Calculated properties

Task: estimate the TPSS result for Cr2HfTiN4 in P2/m (remark: doubtful).
Answer: net magnetic moment μ 0.5 μB/atom

Q: What does revPBE give for AgInAu2Sn in P3m1 (at 6 GPa)?
A: The density of states within about 0.2 eV of the Fermi energy is 0.315 states/eV per atom.

Task: estimate the DFT (PBE) result for corundum-type V2O3 in R-3c.
Answer: lattice parameter a 4.859 Å, c lattice constant 14.33 Å, crystallographic density D_x 5.096 g/cm3, mean nearest-neighbour (NN) spacing 1.972 Å, smallest first-neighbour distance of oxygen 1.972 Å and distance from oxygen to the furthest atom in its first coordination sphere 2.040 Å
Measurements on it find a = 4.933, c = 13.94 Å (α-Al2O3 type) and a density of 4.87 g/cm³ (293 K).

Q: What does GFN1-xTB (tight binding) give for the niobium tungsten selenide NbWSe4 in P-6m2, No. 187 (+2.4% equibiaxial strain in (0001))?
A: The density of states within about 0.2 eV of the Fermi energy is 0.810 states/eV per atom, the elastic strain energy is 10.10 meV atom⁻¹ and the direction-averaged in-plane stress σ_ip (positive for tension) is 3.456 GPa.

Q: What does DFT (PBEsol) give for the indium aluminum nitride InAl7N8 in P4/mmm, No. 123 (+3% equibiaxial strain in (001))?
A: The computed lowest direct band-gap energy E_dir is 2.884 eV.

Task: estimate the PW91 result for the barium titanium tin oxide Ba2TiSnO6 in P4/mmm, No. 123 (16 GPa).
Answer: computed E_gap 3.2 eV

Task: estimate the DFT (PBE) result for Sr2F3Cl in R3m, No. 160.
Answer: computed lowest direct band-gap energy E_dir 5.851 eV

Q: What does DFT (PBEsol) give for Li3FeN2 in Ibam (+1.2% uniaxial strain along [010])?
A: The V/N is 9 Å3/atom.

Task: estimate the DFT (PBE) result for MoRuSe2Te2 in P2/m (at 4 GPa).
Answer: lattice parameter a 5.496 Å, b lattice parameter 3.579 Å, c lattice constant 6.408 Å, crystallographic density D_x 8.048 g/cm3, mean nearest-neighbour (NN) spacing 2.542 Å and smallest first-neighbour distance of tellurium 2.591 Å

Q: What does rev-vdW-DF2 give for MoSeTe in P-3m1, No. 164?
A: The V/N is 23 Å3/atom.

Task: estimate the HSE06 hybrid DFT result for Li7Cu2N3 in R-3m.
Answer: computed lowest direct band-gap energy E_dir 1.762 eV

Task: estimate the WC result for a sheet of tungsten molybdenum sulfide WMoS4.
Answer: computed E_gap 1.7 eV

Task: estimate the r²SCAN+D3(BJ)-ATM result for antifluorite rubidium selenide.
Answer: V/N 43 Å3/atom
Experiment gives it a volume of 42.97 Å³/atom (diffraction).

Task: estimate the DFT (PBEsol) result for the indium aluminum antimonide InAlSb2 in Cm, No. 8 (-1.5% equibiaxial strain in (010)).
Answer: hole effective mass m_h* harmonically averaged over directions 0.138 mₑ, elastic strain energy 4.199 meV atom⁻¹ and direction-averaged in-plane stress σ_ip (positive for tension) -1.407 GPa

Q: What does PBE+D3(BJ) give for SiSSe in P3m1, No. 156 (constrained to the GeSSe lattice)?
A: The C33 is 24.40 GPa and the C44 is 13.37 GPa.

Task: estimate the PET-OMat-S (machine-learned potential) result for BiPSe4 in Cm, No. 8.
Answer: formation energy per atom 0.0 eV/atom

Q: What does PET-OMAD-S (machine-learned potential) give for PbSnSSe in R3m?
A: The formation energy per atom is -0.5 eV/atom.

Task: estimate the vdW-DF-C09 result for B2 MgAg (+0.75% equibiaxial strain in (111)).
Answer: V/N 18 Å3/atom
In experiments on unstrained MgAg (Pm-3m), the volume is 17.64 Å³/atom (diffraction).

Q: What does DFT (PBE) give for the zirconium titanium selenide ZrTi3Se8 in C222, No. 21?
A: The V/N is 24 Å3/atom.

Q: What does r2SCAN meta-GGA give for Ga4P3As in Amm2, No. 38 (remark: doubtful: the result may have an error that comes from the set-up or the analysis)?
A: The electron effective mass m* is 0.24 mₑ.

Task: estimate the PBE+U result for EuNd3Co3Ge8 in Pmm2.
Answer: formation energy per atom -0.6 eV/atom

Task: estimate the DFT (PBEsol) result for lacunar spinel Mo4GaSe8.
Answer: largest atomic spin magnetic moment 0.172 μB

Task: estimate the HSE06 hybrid DFT result for KScSTe in R3m.
Answer: computed E_gap 1.6 eV

Task: estimate the DFT (PBEsol) result for the thallium rubidium nickel fluoride TlRbNiF4 in I4mm, No. 107.
Answer: net magnetic moment μ 0.3 μB/atom

Q: What does DFT-LDA give for κ-Fe3AlC in Pm-3m, No. 221?
A: The density of states within about 0.2 eV of the Fermi energy is 1.178 states/eV per atom, the DOS spin polarization near E_F is -43.26 % and the largest atomic spin magnetic moment is 0.471 μB.

Q: What does PBE+D3(BJ) give for TiSnSe4 in P3m1?
A: The computed E_gap is 0.0 eV.

Task: estimate the r2SCAN meta-GGA result for intermetallic Ti2NbWCo8 in Pmm2, No. 25 (remark: doubtful).
Answer: net magnetic moment μ 0.9 μB/atom

Task: estimate the DFT-LDA result for SnSiO4 in C2 (+1% biaxial strain in the (010) plane).
Answer: electron effective mass m* 0.60 mₑ

Q: What does revPBE give for PtAu in P-6m2 (+1.5% biaxial strain in the (0001) plane) (remark: without LO-TO splitting)?
A: The highest-frequency Γ mode without LO–TO splitting is 157 cm-1.

Q: What does DFT (PBEsol) give for the chromium manganese antimonide Cr2MnSb3 in P-3m1, No. 164 (remark: doubtful)?
A: The formation energy per atom is 0.1 eV/atom.

Task: estimate the rev-vdW-DF2 result for SiAl in Cmmm, No. 65 (remark: doubtful: it includes the strain energy of another functional's geometry).
Answer: formation energy per atom 0.3 eV/atom

Task: estimate the DFT (PBEsol) result for a sheet of MoSSe (constrained to the GeSSe lattice).
Answer: computed E_gap 0.0 eV